Computed values

With MS-B86bl, we obtain for ZrAuAl [Pnma, no. 62] an electronic density of states near the Fermi level (within about 0.4 eV) of 0.666 states/eV per atom.
Calculations on Hf$_2$PdN [Cmcm, no. 63] with BLYP (remark: doubtful: it includes the strain energy of another functional's geometry) yield a ΔE$_f$ of -1.1 eV per atom.
As measured, unstrained KTcO4 (I41/a) has a volume of 16.99 Å³/atom (diffraction). Calculations on scheelite-type KTcO4 [I41/a] (+0.8% biaxial strain in the (001) plane) with PET-OMat-S (machine-learned potential) yield an average volume per atom of 18 Å³ per atom.
With DFT-LDA, we obtain for SrZrSeO6 [P312] a computed E$_g$ of 2.1 eV.
Calculations on Co$_5$Pt$_6$ [Immm, no. 71] with r2SCAN meta-GGA yield an average volume per atom of 14 Å³ per atom.
Calculations on C$_{26}$H$_{26}$S$_2$ [P$\bar{1}$, no. 2] (under 2 GPa pressure) with r2SCAN+D3(BJ) (remark: doubtful: two programs disagree under rVV10) yield a directional harmonic mean hole mass ⟨1/m$_h$*⟩⁻¹ of 1.378 m₀.
With DFT (PBEsol), we obtain for Eu$_3$SnZnTe$_5$ [R3m, no. 160] (-1.5% isotropic strain within the (0001) plane) (remark: doubtful: the average over energy may be far from the value at the Fermi level itself, and can even change the other way) an electronic density of states near the Fermi level (within about 0.2 eV) of 1.265 states/eV per atom and a spin polarisation near the Fermi level of 92.19 %.
Calculations on Cs$_3$Ag$_2$I [P4/mmm, no. 123] ([100] axis strained uniaxially by -1.5%) with DFT (PBEsol) yield an E$_{strain}$ of 0.485 meV atom⁻¹ and a stress along the uniaxial loading direction (positive for tension) of -0.223 GPa.
Calculations on orthorhombic H2 O4 U1 [Cmce, No. 64] (+3% biaxial strain in the (100) plane) with r2SCAN+D3(BJ) (remark: without LO-TO splitting) yield an ω$_{max}$(Γ) of 3571 cm⁻¹.
With DFT-LDA, we obtain for Ti$_3$Ir [P4/mmm, no. 123] (remark: without LO-TO splitting) an ω$_{max}$(Γ) of 275 cm⁻¹.
Calculations on YCoGa$_5$ [P4/mmm, no. 123] (+2.25% isotropic strain within the (001) plane) with r2SCAN meta-GGA yield a (001) out-of-plane strain of -1.271 %.
Calculations on InGa3BP5 [R3m] with MACE-MPA-0 (machine-learned potential) yield an incompressibility of 76 GPa.
With r2SCAN meta-GGA, we obtain for EuAg$_2$Si$_2$ [I4/mmm, no. 139] (+1.6% isotropic strain within the (110) plane) an electronic density of states near the Fermi level (within about 0.2 eV) of 0.988 states/eV per atom, a spin polarisation near the Fermi level of 73.08 % and a largest on-site spin moment of 6.412 μ_B.
Calculations on Ti$_2$NbCu$_{12}$ [I4/m, no. 87] (under 5 GPa pressure) with DFT (PBEsol) yield an average volume per atom of 12 Å³ per atom.
Calculations on C$_{10}$H$_8$BI$_2$N$_2$ [P$\bar{1}$, no. 2] with BEEF-vdW yield an incompressibility of 7 GPa.
Calculations on PbHg$_3$SSe$_3$ [P3m1, no. 156] (-3% isotropic strain within the (0001) plane) with HSE06 hybrid DFT yield a computed E$_g$^dir of 0.682 eV, an E$_{strain}$ of 13.68 meV atom⁻¹ and a half-trace of the in-plane stress tensor (compression negative) of -2.465 GPa.